First-principles data

[r²SCAN+D3(BJ)] arsenous iodide (AsI3) in R-3, 0.5 GPa: lattice constant a = 7.095 Å, lattice constant c = 20.07 Å, density = 5.188 g/cm³ [measured: AsI3 (BiI3 type, R-3) at ambient pressure: a = 7.187 Å; AsI3 (hexagonal, R-3) at ambient pressure: density 4.73 g/cm³ (298 K)]
[LDA] PbAs2O6 in P-31m (remark: doubtful: it includes the strain energy of another functional's geometry): energy of formation = -1.53 eV per atom
[LAK] hafnium zirconate (HfZrO4) in Cmmm, +1% [001] uniaxial strain: energy relative to the unstrained cell = 1.380 meV/atom, uniaxial stress, positive in tension = 3.726 GPa
[r²SCAN] CuGaS2 in P3m1, +1% biaxial strain in the (10-10) plane (remark: doubtful: the average over energy may be far from the value at the Fermi level itself, and can even change the other way): density of states within about 0.2 eV of the Fermi level = 0.099 states/eV per atom
[optB88-vdW] Al2Ni9Nb in P4/mmm, -1.5% [100] uniaxial strain: volume = 11.7 Å³ per atom
[PBE+D3(BJ)] Mo3TaS5Se3 in Pm, -0.75% [001] uniaxial strain: density of states within about 0.4 eV of the Fermi level = 0.232 states/eV per atom, energy relative to the unstrained cell = 0.345 meV/atom, uniaxial stress, positive in tension = -0.529 GPa
[WC] GeSiC2 in P3m1: calculated band gap = 1.60 eV
[PBE] nickelous fluoride (NiF2), 2D slab (remark: doubtful): ionization potential = 7.17 eV
[PBEsol] MnCd2Te3 in Cm, +1% [010] uniaxial strain: longest distance from Cd to its first shell of neighbours = 2.808 Å, mean transverse strain = -0.360 %
[r²SCAN] B2 NiAl in Pm-3m, +1.5% biaxial strain in the (001) plane: lowest optical phonon at the zone centre (negative if imaginary) = 302.8 cm⁻¹
[PBEsol] Al2NiCo in P2/m, (010) plane strained biaxially by +0.75%: calculated band gap = 0.00 eV
[PBE] In3GaAs4 in Pmm2: volume = 28.4 Å³ per atom
[r²SCAN] TaPbSe2 in P-6m2, -2% uniaxial strain along [11-20]: density of states within about 0.2 eV of the Fermi level = 0.393 states/eV per atom, mean Fermi velocity = 5.494 10⁵ m/s, uniaxial stress, positive in tension = -2.415 GPa
[PET-MAD-S 1.6+D3(BJ) (machine-learned potential)] MoWSe2Te2 in P3m1, (0001)-plane biaxial strain: +2.25%, cell clamped out of plane: energy relative to the unstrained cell = 12.01 meV/atom, mean in-plane stress, positive in tension = 3.602 GPa
[PBE+D2] SiPH6F, sheet: hole mass (harmonic mean over directions) = 4.640 m_e
[PBEsol] Zr3Si2O10 in C2/m: hole mass (harmonic mean over directions) = 1.480 m_e
[PBE] hafnium(IV) silicate (HfSiO4) in F-43m: volume = 23.4 Å³ per atom [measured: HfSiO4 (I41/amd): volume 10.73 Å³/atom (diffraction)]
[PET-OMat-S (machine-learned potential)] NbMnSi in P-62m, +3% biaxial strain in the (0001) plane: volume = 14.5 Å³ per atom [measured: unstrained NbMnSi (P-62m): volume 14.07 Å³/atom (diffraction)]
[PBE] PtPdNi2Si4 in Pm, -0.75% uniaxial strain along [010]: volume = 13.8 Å³ per atom
[GFN1-xTB (tight binding)] SbB3N4 in Pmm2: lowest optical phonon at the zone centre (negative if imaginary) = -128.1 cm⁻¹
[PBE] CoFe6 in C2/m, -1.5% strain along [001], no Poisson relaxation (remark: doubtful): energy relative to the unstrained cell = 2.746 meV/atom
[HSE06] KSr2AsI2 in P-6m2: calculated smallest direct gap = 1.499 eV
[PET-OMAD-S (machine-learned potential)] ZrCo2Si2 in I4/mmm, +1.5% [001] uniaxial strain: energy relative to the unstrained cell = 2.204 meV/atom, uniaxial stress, positive in tension = 3.621 GPa
[r²SCAN] TiSi4C5 in R3m, 2 GPa: mean electron mass = 1.01 electron masses